We ran r²SCAN on CrNi5Cu2 (I4/mmm) and found that its bulk modulus B is 194 GPa. When Ta2SnO6 (C2/m) (-0.8% biaxial strain in the (001) plane) is calculated with GGA-PBEsol, the harmonic mean of the directional hole effective masses is 1.721 m_0, the strain-induced change in total energy is 1.454 meV per atom and the mean biaxial stress (tension positive) is -1.804 GPa. We ran EAM (force field) on Fe3Cu (Cmcm) and found that its polycrystalline transverse sound velocity is 2.837 km s⁻¹ and its θD from the mean sound velocity is 412.7 K. We ran rev-vdW-DF2 on trigonal Zr2SnS6 (P-3m1) and found that its harmonic mean of the directional hole effective masses is 0.738 m_0. We ran MACE-MPA-0 (machine-learned potential) on orthorhombic Sm2Ni2In (Cmmm) and found that its heat of formation is -0.48 eV per atom. When V2ReS3Se3 (Cm) is calculated with rVV10, the total magnetic moment per atom is 0.09 μB/atom. We ran r²SCAN on trigonal Pb3SeTe2 (P-3m1) and found that its Hill-averaged shear modulus GH is 27.05 GPa, its VRH-averaged elastic modulus E is 67.62 GPa, its νH is 0.250, its polycrystalline longitudinal elastic wave velocity vl is 3.181 km s⁻¹ and its polycrystalline transverse sound velocity is 1.836 km s⁻¹. We ran LDA on orthorhombic CH3Cl3Sn (Pnma) (at 4 gigapascals) and found that its calculated minimum direct band gap is 3.319 eV. We ran r²SCAN on monoclinic Ni2Cu4In7Sn (Pm) and found that its heat of formation is -0.02 eV per atom. When HfZr3Co4Fe4In4 (P-43m) is calculated with HSE06 (remark: doubtful), the electron band mass is 0.47 m_0. We ran r2SCAN+D3(BJ) on orthorhombic CCl4 (Fdd2) and found that its volume is 26.1 A^3/atom. We ran WC on Li2CdSi (F-43m) and found that its heat of formation is -0.24 eV per atom. We ran WC on trigonal Li2CdSTe (P3m1) ((0001) in-plane biaxial strain of +3%) and found that its volume is 22.5 A^3/atom. When AgAlSiTe2Se2 (C2) (C2 order with 33% unlike pairs) is calculated with HSE06, the energy per atom referenced to the C2-ordered phase with 100% unlike pairs is 26.92 meV per atom. We ran GGA-PBEsol on monoclinic ordered HfSi0.5Ge1.5 (C2) and found that its mean density of states in a window of roughly ±0.2 eV centred on EF is 0.315 states/eV per atom. When trigonal ordered Mg0.5Zn0.5O (P3m1) is calculated with LDA, the E − E(Pna21) is 1.00 meV per atom. When AgAuNiBi (P3m1) is calculated with PET-OMat-S (machine-learned potential) (remark: without LO-TO splitting), the top zone-centre optical mode is 205 cm-1. When CsLiCdSe2 (P2/c) is calculated with HSE06, the calculated E_gap is 2.86 eV. We ran GGA-PBEsol on orthorhombic Na3PuO4 (Fmmm) ((001) in-plane biaxial strain of +2.4%) and found that its cell parameter a is 6.756 Å, its b-axis lattice constant is 9.830 Å, its length of lattice vector c is 13.00 Å, its mass per unit volume is 5.802 g/cm^3, its nearest-neighbor distance averaged over all atoms is 2.205 Å and its minimum first-shell coordination distance d_min of Na is 2.370 Å. Measurements on Na3PuO4 (Fmmm) find a = 6.651, b = 9.634, c = 13.303 Å (298 K, diffraction, on the paper's own axes). When tetragonal LiSr2RuO6 (I4/m) is calculated with WC, the total magnetic moment per atom is 0.00 μB/atom. We ran GGA-PBEsol on orthorhombic MgIr2O6 (Cmmm) and found that its volume is 10.7 A^3/atom. We ran EAM (force field) on tetragonal AgAl5 (P4/mmm) and found that its elastic modulus C44 is 32.01 GPa, its νH is 0.357, its polycrystalline longitudinal elastic wave velocity vl is 5.537 km s⁻¹, its polycrystalline transverse sound velocity is 2.612 km s⁻¹ and its θD from the mean sound velocity is 342.8 K. We ran r²SCAN on tetragonal FeCo2Ni9 (P4/mmm) (at 4 gigapascals) and found that its total magnetic moment per atom is 1.14 μB/atom. We ran GGA-PBEsol on hexagonal Pd7AuIn4 (P-6m2) (in the unit cell of Ni7AuIn4) and found that its mean density of states in a window of roughly ±0.4 eV centred on EF is 0.317 states/eV per atom.